DFT results

[r2SCAN+SOC] Sc2Ru3Al in Cmmm: E_f = -0.61 eV/atom
[hybrid DFT (HSE06)] AgBiO2 in R-3m (remark: doubtful: it includes the strain energy of another functional's geometry): E_f = -0.69 eV/atom
[DFT (PBEsol)] SnPbS2 in R-3m: E_f = -0.51 eV/atom
[hybrid DFT (HSE06)] In3GaP2Sb2 in R3m, +3.6% biaxial strain in the (0001) plane, other dimensions held: calculated energy gap = 0.00 eV
[vdW-DF-cx] Mg3Hg2Se5 in I-4m2: average volume per atom = 27.6 Å3/atom
[hybrid DFT (HSE06)] Pt5Zn in P4/mmm: calculated energy gap = 0.00 eV
[GFN1-xTB (tight binding)] Ge3Si7 in R3m: CBM effective mass = 0.35 m_e
[rVV10] Fe2Pd3Ni in C2/m: magnetic moment per atom = 1.25 μB per atom
[hybrid DFT (HSE06)] La2CoCuC in P4/mmm: E_f = -0.10 eV/atom
[DFT (r2SCAN)] MgNb2B6 in P6/mmm: lattice parameter a = 5.329 Å, unit cell dimension c = 3.354 Å, mass per unit volume = 5.534 g/cc, mean nearest-neighbour (NN) spacing = 1.994 Å
[DFT (r2SCAN)] LuZnAl in Imma, on the lattice of LaZnAl: calculated energy gap = 0.00 eV
[DFT (PBEsol)] AuRhS2 in R-3m (remark: doubtful): mean electronic dielectric constant ε∞ = 14.56, zero-frequency electronic refractive index (directional average) = 3.816
[mBEEF] RbMgBi in P4/nmm, -1.5% biaxial strain in the (110) plane: calculated direct gap Eg,dir = 0.784 eV
[hybrid DFT (HSE06)] Ta3NbRh4 in I4/mmm (remark: without LO-TO splitting): highest Γ-point phonon frequency = 233 1/cm
[hybrid DFT (HSE06)] A15 V3Sn, +0.5% biaxial strain in the (001) plane: average volume per atom = 14.9 Å3/atom; vs lab value: unstrained V3Sn (Pm-3n): volume = 15.39 Å³/atom (diffraction)
[mTASK] TiPt6Pd in P4/mmm, -1% biaxial strain in the (001) plane: calculated energy gap = 0.00 eV
[DFT (r2SCAN)] LaAuAl5 in P4/mmm: mass per unit volume = 5.560 g/cc, mean nearest-neighbour (NN) spacing = 2.767 Å, lattice parameter a = 4.448 Å, unit cell dimension c = 7.106 Å, average Au-site bond length (8 nearest neighbors) = 2.643 Å
[DFT (r2SCAN)] Be3Zn3S5Se in P3m1, +2% biaxial strain in the (0001) plane, other dimensions held: total (electronic + ionic) dielectric constant = 8.6
[DFT (r2SCAN)] ZnTe in F-43m, -2.4% uniaxial strain along [110]: calculated energy gap = 1.72 eV; vs lab value: unstrained ZnTe (cubic, F-43m): band gap = 2.25 eV (300 K)
[DFT (LDA)] NaMnCl3 in R-3, +3% biaxial strain in the (11-20) plane, other dimensions held: magnetic moment per atom = 1.00 μB per atom
[DFT (r2SCAN)] Sr2Ag2CoO2S2 in I4/mmm: average volume per atom = 17.1 Å3/atom
[PET-MAD-S 1.6 (machine-learned potential)] Ge5HfN8 in R-3m: average volume per atom = 10.5 Å3/atom
[DD-PBE0] BaPdO3 in P6_322: calculated direct gap Eg,dir = 3.799 eV
[DFT (LDA)] 3R-MoSe2 in R3m: lowest q = 0 optical phonon frequency ν_opt (minus sign if imaginary) = 171.8 1/cm
[TM] Mg3Zn2Se2Te3 in R3m: calculated direct gap Eg,dir = 1.125 eV
[hybrid DFT (HSE06)] Ir3SnPb2 in R32: average volume per atom = 20.2 Å3/atom
[hybrid DFT (HSE06)] Zn4S3Te in R3m, -4.5% uniaxial strain along [0001], other dimensions held: calculated direct gap Eg,dir = 1.437 eV, energy relative to the unstrained structure = 18.20 meV atom⁻¹, uniaxial stress (tension positive) = -5.974 GPa
[DFT (r2SCAN)] BaCd2S3 in Immm (remark: without LO-TO splitting): highest Γ-point phonon frequency = 261 1/cm
[DFT (r2SCAN)] Cd5HgSTe5 in P3m1: CBM effective mass = 0.07 m_e
[MACE-MPA-0 (machine-learned potential)] YbMg2Sb2 in P-3m1 (remark: without LO-TO splitting): highest Γ-point phonon frequency = 237 1/cm
[DFT (r2SCAN)] calcite (CaCO3): average volume per atom = 12.3 Å3/atom; vs lab value: volume = 12.26 Å³/atom (diffraction)
[SevenNet-l3i5 (machine-learned potential)] CuIn3P2S2 in P-4m2: incompressibility = 64 GPa